Crystal	Symmetry	Case	Functional	Remark	Result	measured
PtO2	R-3m	-	optPBE-vdW	without LO-TO splitting	highest Γ-point phonon frequency 547 cm⁻¹	PtO2 (α, P-3m1): highest zone-centre phonon 560 cm⁻¹ (Eg, highest of Raman-active modes only, Raman scattering)
carbon dioxide (CO$_2$)	P4$_2$/mnm	-	DFT (LDA)	without LO-TO splitting	highest Γ-point phonon frequency 2391 cm⁻¹	CO2 (alpha-CO2 (cubic), Pa-3): highest zone-centre phonon 2344 cm⁻¹ (film, 65 K, infrared transmission spectroscopy)
Ba$_4$SiGeS$_4$Se$_4$	Pm	-0.75% uniaxial strain parallel to [010]	DFT-PBEsol	-	static dielectric constant ε$_0$ 12.1	-
GaS	Pnnm	-	DFT-PBEsol	-	bulk modulus B$_0$ 29 GPa	GaS (P63/mmc): bulk modulus 37 GPa
Ti$_2$AlCu	P4/mmm	-	MACE-MPA-0 (machine-learned potential)	doubtful: the cell is unstable against strain in DFT	single-crystal elastic constant C44 100.6 GPa; Voigt-Reuss-Hill Poisson ratio ν$_{VRH}$ 0.308; v$_L$ (polycrystal) 6.031 km s⁻¹; transverse acoustic velocity v$_T$ in polycrystalline form 3.174 km s⁻¹; Debye temperature Θ$_D$ from the average sound velocity 427.3 K	-
HfZrTaNb5S12	P1	-	DFT-r2SCAN	-	volume per atom 21.4 Å³ per atom	-
Hf$_2$S$_3$Se	Pm	(100) in-plane biaxial strain of -0.75%	r²SCAN+D3(BJ)-ATM	-	total energy per atom referenced to zero strain 1.393 meV per atom; mean in-plane stress σ$_∥$ (positive = tensile) -1.289 GPa	-
Ba4SrO5	I4/m	+1.12% shear strain between [110] and [001]	DFT-PBEsol	without LO-TO splitting	highest Γ-point phonon frequency 301 cm⁻¹	-